| formula | symmetry | theory | result | measured |
|---|---|---|---|---|
| Cd3ZnSeTe3 | P3m1 | MS2 | volume per atom 31.1 Å³ per atom | - |
| Nb2VCr2N5 | R3m | MACE-MPA-0 (machine-learned potential) | G_VRH 89.80 GPa; Hill Young's modulus E_H 241.0 GPa; c11 371.2 GPa; c12 195.2 GPa; c13 197.1 GPa; c33 364.1 GPa | - |
| BeCd3S4 | I-42m | GLLB-SC | electron band mass 0.22 m₀ | - |
| Hf8NiCo3 | P4/mmm | PET-OMat-S (machine-learned potential) | c44 46.56 GPa; VRH Poisson's ratio 0.339; polycrystalline longitudinal sound velocity 3.803 km s⁻¹; transverse acoustic velocity v_T in polycrystalline form 1.879 km s⁻¹; elastic Debye temperature θ_D 240.6 K | - |
| LuOH | R-3m | GAM | volume per atom 12.5 Å³ per atom | - |
| CrFe5Al2 | I4/mmm | WC | density of electronic states g(E) within roughly 0.2 eV on either side of the Fermi level 0.885 states/eV per atom; DOS spin polarization near E_F 42.09 %; largest local spin magnetic moment μ_spin 2.236 Bohr magnetons | - |
| LiAgScAlSe4 | Ama2 | AK13 | electron band mass 0.60 m₀ | - |
| SrPtGe | P213 | r2SCAN | lattice parameter along the a axis 6.629 Å; crystal density 8.102 g/cm³; mean nearest-neighbor separation 2.691 Å | a = 6.602 Å |